First-principles data

| Formula | Symmetry | System | Method | Remark | Result | expt. |
|---|---|---|---|---|---|---|
| Mg2Sc2Zr | - | (001) film, about 11 Å thick (on the ordered crystal's own axes) | DFT-PBEsol | - | a 3.217 Å; average nearest-neighbour interatomic distance 3.146 Å; geometric thickness (center to center of the outermost atoms) 8.703 Å | - |
| Al4 Ni1 Pt4 Ru3 | Cm | neutral aluminum vacancy defect (v_Al) (next to 3 Al, 4 Pt and 3 Ru), 36-atom cell, from the pure elements | r2SCAN+SOC | doubtful: it includes the strain energy of another functional's geometry | formation enthalpy 1.84 eV | - |
| La2CuSbS5 | Ima2 | Bi substituting for Sb, 1 in 4 | DFT-HSE06 | - | calculated largest gap near EF 2.371 eV; calculated energy of the lowest unoccupied state relative to the highest occupied state 2.371 eV | undoped La2CuSbS5 (Ima2): band gap = 2.06 eV |
| Cs1 K1 Mg1 S4 Sn1 | I222 | - | GAM | - | electron effective mass 0.40 m_e | - |
| W3MoS2Se6 | P-6m2 | neutral Se vacancy (site 2 of 3), 36-atom cell, from the pure elements | rVV10 | - | formation enthalpy 2.81 eV | - |
| Ni4AuGa3 | P4/mmm | neutral Ga vacancy (site 3 of 3), 32-atom cell, from the pure elements | r2SCAN+rVV10 | doubtful: it includes the strain energy of another functional's geometry | formation enthalpy 1.71 eV | - |
| PbFCl-type BaFI(100) surface | - | 11.5 Å film | HSE06@PBE | - | CBM depth below vacuum 1.26 eV | - |
| Br1 N1 Zn2(100) surface | Pna2₁ | 6.2 Å film | HISS+SOC | - | calculated band gap 3.89 eV | bulk Br1 N1 Zn2 (Pna21): band gap = 3.28 eV |
| F6 Mg2 Sr1(112̄0) surface | P3̄1m | 10.5 Å film | DFT-PBEsol | - | calculated band gap 6.14 eV | - |
| Al1 S2 Sn1 | R3̄m | - | MACE-MPA-0 (machine-learned potential) | - | G_VRH 20.79 GPa; polycrystalline Young's modulus (Hill) 55.70 GPa; C11 112.9 GPa; C12 49.21 GPa; C13 -3.01 GPa; C33 212.6 GPa | - |
| Al1 Au4 Pd1(010) surface | Amm2 | 8.0 Å film | DFT-HSE06 | - | N(E) within ~0.2 eV of EF 0.360 states/eV per atom | - |
| Ge1 Mo1 Ru1(112̄0) surface | P6̄m2 | 4.2 Å film | rev-vdW-DF2 | - | work function Φ 4.70 eV | - |
| O2 Te1 U2(101) surface | I4/mmm | 7.4 Å film | DFT-r2SCAN | - | highest spin moment of any atom 2.740 μ_B | - |
| Te2 Ti1 | P6₃mc | 2D form, 2 layers | r2SCAN+D3(BJ) | - | work function Φ 4.96 eV | Te2 Ti1 (1T-CdI2 type, P-3m1): work function = 5.5 eV ((001) face, very-low-energy electron diffraction) |
| In4 La1 Ru1 | - | (001)-oriented film, about 15 Å thick (on the ordered crystal's own axes), with Sn for the outermost In | optB88-vdW | - | N(E) within ~0.2 eV of EF 0.462 states/eV per atom | - |
| Al2 Cr2 V3(112̄0) surface | R3̄m | 10.5 Å film | DFT-r2SCAN | doubtful | N(E) within ~0.2 eV of EF 0.681 states/eV per atom; near-EF spin polarization 14.65 %; highest spin moment of any atom 3.189 μ_B | - |
| Heusler TiCu₂Al | - | titanium-site zinc (Zn_Ti), 1 in 8 | SevenNet-0 (machine-learned potential) | - | energy of substitution 0.90 eV | - |
| As1 In6 Sb5 | P4mm | neutral indium vacancy defect (v_In) (next to 2 In and 4 Sb), 24-atom cell | DFT (LDA) | - | N(E) within ~0.4 eV of EF 0.414 states/eV per atom | - |
| post-perovskite CaSnO₃ | - | - | r2SCAN+D3(BJ)-ATM | - | calculated band gap 3.40 eV | CaSnO3 (orthorhombic perovskite): band gap = 4.4 eV |
| Cs1 O1 Rb1 | R3m | - | DFT-PBEsol | doubtful | reciprocal of the direction-averaged inverse hole effective mass 5.538 m_e | - |
| TiMo2GaC2 | P63/mmc | neutral Ga-on-Ti antisite, 48-atom cell, from the pure elements | DFT-PBEsol | - | formation enthalpy 5.35 eV | - |
| Fe3N2 | Pnma | (001) surface, 11.0 Å film | DFT-HSE06 | doubtful: it includes the strain energy of another functional's geometry | surface energy σ 1.63 J/m2 | - |
| N1 Sn1 Ti3 | Cmcm | neutral tin vacancy defect (v_Sn), 30-atom cell, from the pure elements | DFT-HSE06 | doubtful: it includes the strain energy of another functional's geometry | formation enthalpy 2.89 eV | - |
| Ni1 O8 Pt3 | R3̄m | 2D form, 1 layer | vdW-DF2 | - | ionization energy 7.64 eV | - |
| Rb2NiAs2 | C2/c | - | DFT-r2SCAN | - | a 6.883 Å; lattice parameter b 14.25 Å; unit-cell edge length c 5.922 Å | - |
| Co2 Ga3 Ni1 | P4/mmm | - | PET-OMat-S (machine-learned potential) | - | lowest zone-center optical phonon frequency (negative if imaginary) 104.5 cm-1 | - |
| Ga2 Ge2 La1(112̄0) surface | P3̄m1 | 4.4 Å film | DFT-HSE06 | doubtful: it includes the strain energy of another functional's geometry | surface energy σ 0.78 J/m2 | - |
| Cu2GeS3 | Imm2 | (010) surface, 5.5 Å film | DFT-PBEsol | - | surface energy σ 0.43 J/m2 | - |
| Ag1 Al5 Co4(110) surface | P4/mmm | 6.0 Å film | HISS | doubtful: it includes the strain energy of another functional's geometry | surface energy σ 2.33 J/m2 | - |
| inverse Heusler Mn₂CoSi | - | - | DFT-r2SCAN | doubtful | magnetic moment 0.75 Bohr magnetons per atom | - |
| Co1 Cu1 Sn2(112̄0) surface | P6̄m2 | 4.0 Å film | HSE12s | - | work function Φ 4.28 eV | - |
| Cu1 Rh2 W1 | - | (100)-oriented film, about 8 Å thick ({110} on the underlying tetragonal axes) | DFT-PBEsol | - | a 3.855 Å; lattice parameter b 7.247 Å; average nearest-neighbour interatomic distance 2.562 Å; geometric thickness (center to center of the outermost atoms) 5.795 Å | - |